Simulation summary

1. K₂Au₃Si₄O₈ (P6/mmm, #191): r²SCAN calculated band gap Eg 0.0 eV
2. BaAuC₆ (Pmm2, #25): r2SCAN+rVV10 crystal density 6.02 g/cc, E_hull (compound itself excluded from the hull) 40 meV atom⁻¹, cohesive energy per atom 6.72 eV per atom, density of states at the Fermi level 0.23 per eV per atom
3. claudetite As2O3 (P21/c): r²SCAN ΔEf -1.3 eV per atom [observed: formation enthalpy = -653 kJ/mol, or -1.354 eV/atom (monoclinic, 298 K)]
4. La₃RhC₄(111) surface (C2/m, #12): r²SCAN electron work function 2.7 eV
5. YScIr₂ (Fm-3m, #225): r²SCAN shear modulus G 31 GPa, Young's modulus (Y) 86 GPa
6. ZnSnP₂ (P-3m1, #164): r2SCAN+rVV10 average volume per atom 22 A^3/atom
7. MnP-type FeP: r²SCAN average volume per atom 11 A^3/atom [observed: volume = 11.80 Å³/atom (diffraction)]
8. BaNi₇Sn₁₂ (Im-3, #204): r²SCAN shear modulus G 19 GPa, Young's modulus (Y) 52 GPa
9. IrF₃ (R-3c, #167): r2SCAN+rVV10 bulk modulus K 77 GPa
10. W₇N₈ (P6₃/mmc, #194): r²SCAN crystal density 14.82 g/cc, cohesive energy per atom 6.66 eV per atom, density of states at the Fermi level 0.409 per eV per atom
11. K₆Na₃Al₃Sb₂As₄ (Ibam, #72): HSE06 with spin-orbit coupling HSE06+SOC band gap 1.72 eV, VBM spin splitting (HSE06) 0.000 meV, linear spin-splitting coefficient at the valence band maximum (HSE06) 0.00 eV Å, Rashba character of the spin texture around the valence band maximum in HSE06 0.00 %, spin splitting at the bottom of the conduction band with the HSE06 hybrid functional 0.000 meV, linear spin-splitting coefficient at the conduction band minimum (HSE06) 0.00 eV Å
12. SrLa₂Cu₂ZnTe₃Se₃ (Cm, #8): r2SCAN+rVV10 calculated band gap Eg 1.5 eV